Calculated properties

1. Zn$_{4}$Ag (I4/mmm), neutral V$_{\mathrm{Zn}}$ center (next to 12 Zn), 25-atom simulation cell, Ag-rich chemical potentials: DFT-HSE06 (remark: doubtful: it includes the strain energy of another functional's geometry) formation energy 0.3 eV
2. ordered FrCl$_{0.25}$Br$_{0.75}$ (Pm-3m), neutral Br$_{\mathrm{i}}$ center, 32 atoms per supercell: DFT-r2SCAN largest atomic shift in the host crystal 0.405 angstrom
3. wurtzite GaP (P63mc): HSE06@PBE calculated lowest direct bandgap 2.145 eV [measured: GaP (P63mc): band gap = 2.19 eV (nanostructure, film, 10 K, photoluminescence excitation)]
4. AlZn$_{2}$PdY$_{4}$ (10-10) (R-3m), 5.7 Å slab: DFT-HSE06 calculated band gap E$_{g}$ 0.0 eV
5. ZnAgSrSi$_{2}$ (I-4m2): DFT-PBEsol (remark: without LO-TO splitting) ω$_{max}$(Γ) 411 1/cm
6. AlB$_{2}$PAs$_{2}$ (Imm2), neutral P$_{\mathrm{As}}$ center, 30 atoms per supercell: SCAN+rVV10 calculated widest band gap in the vicinity of the Fermi level 0.961 eV, calculated electronic gap between occupied and empty levels 0.961 eV
7. SnCuCa (10-10) (P-62m), 19.1 Å slab: optB88-vdW DOS near E$_{F}$ (about ±0.2 eV) 0.505 states/eV per atom
8. PtRhMo$_{3}$W$_{3}$ (P-4m2), neutral V$_{\mathrm{Pt}}$ center, 32-atom simulation cell, with respect to the elemental phases: DFT-PBEsol formation energy 4.3 eV
9. cubic antiperovskite Ca3GeO (Pm-3m), H substituting for O, 1 in 7: DFT-r2SCAN energy of substitution 6.8 eV
10. La3AuZn2, (110) film, about 8 Å thick, with Ag for the outermost Au: DFT-PBEsol DOS near E$_{F}$ (about ±0.2 eV) 1.149 states/eV per atom
11. RbO$_{4}$Br (100) (Pnma), 9.4 Å slab: DFT-r2SCAN γ$_{surf}$ 0.2 J m⁻²
12. Cd$_{2}$Mg$_{2}$KAs$_{3}$ (11-20) (R-3m), 8.8 Å slab: DFT-r2SCAN ionisation energy 4.6 eV
13. KBr$_{2}$ (010) (C2/m), 4.9 Å slab: TASK calculated lowest direct bandgap 3.025 eV
14. Ni2SiO4 (Fd-3m), Re substituting for Si, 1 in 8: DFT-HSE06 (remark: doubtful) total spin moment per cell 29 μ_B, largest local magnetic moment (spin contribution) 2.084 μ_B
15. PdScP (P-62m): DFT-HSE06 calculated band gap E$_{g}$ 0.0 eV
16. GaInNAs (Pmc2$_{1}$), O$_{\mathrm{N}}$ center, 1 of 8 replaced: DFT-r2SCAN energy of substitution -2.1 eV
17. W$_{2}$NbZrN$_{4}$ (P-6m2): DFT-PBEsol volume per atom 10 Å³ per atom
18. CuPdBa$_{2}$P$_{2}$ (11-20) (P-6m2), 6.2 Å slab: DFT-PBEsol γ$_{surf}$ 0.9 J m⁻²
19. Ba4CaTe5 (R-3m), (11-20) surface, 7.2 Å film: DFT-PBEsol electron affinity 2.7 eV
20. MgHfN2 (I41/amd), Ca substituting for Mg, 25% Ca: DFT-HSE06 calculated widest band gap in the vicinity of the Fermi level 1.547 eV, calculated electronic gap between occupied and empty levels 1.547 eV
21. In2GaSe2S (P3m1), neutral Ga vacancy (site 1 of 2), 36-atom cell, from the pure elements: rVV10 formation energy 2.1 eV
22. Ca2MgTl4Al2 (C2/m): WC volume per atom 25 Å³ per atom
23. Sn$_{2}$Ag$_{2}$La (100) (I4/mmm), 4.5 Å slab: DFT (LDA) work function 4.3 eV
24. In$_{2}$Ni$_{2}$Ca (010) (C2/m), 9.9 Å slab: DFT-HSE06 work function 3.8 eV
25. Hg$_{2}$NaRbBr$_{6}$ (11-20) (R-3), 10.7 Å slab: vdW-DF2 (remark: doubtful: the cells may differ in a second way, such as a distortion that only some of them made, so their differences needn't come from the stated change) electron affinity 4.6 eV
26. GaScMg (P31m), neutral V$_{\mathrm{Ga}}$ center (next to 6 Mg and 3 Sc), 27-atom simulation cell, with respect to the elemental phases: MACE-MPA-0 (machine-learned potential) formation energy 1.6 eV
27. Ga$_{3}$Al$_{5}$P$_{4}$As$_{4}$ (Cm): GFN1-xTB (tight binding) volume per atom 23 Å³ per atom
28. MnPbTeO6 (P312), (11-20) surface, 5.1 Å film: DFT-HSE06 (remark: not the ground state) γ$_{surf}$ 1.0 J m⁻²
29. Pd$_{4}$ScAs$_{2}$ (001) (P4$_{2}$/mnm), 4.0 Å slab: DFT-HSE06 calculated band gap E$_{g}$ 0.0 eV
30. BaSc4Al5 (P4/mmm), Ga substituting for Al (site 3 of 3), 1 in 20: DFT-HSE06 energy of substitution -0.2 eV
31. ordered Hf$_{0.5}$Zr$_{0.5}$V$_{2}$ (F-43m): DFT-PBEsol DOS near E$_{F}$ (about ±0.4 eV) 1.808 states/eV per atom
32. ZnTi$_{6}$Te$_{2}$ (P-62m), neutral V$_{\mathrm{Ti}}$ center (11-fold site), 27 atoms per supercell: DFT-PBEsol DOS near E$_{F}$ (about ±0.4 eV) 0.860 states/eV per atom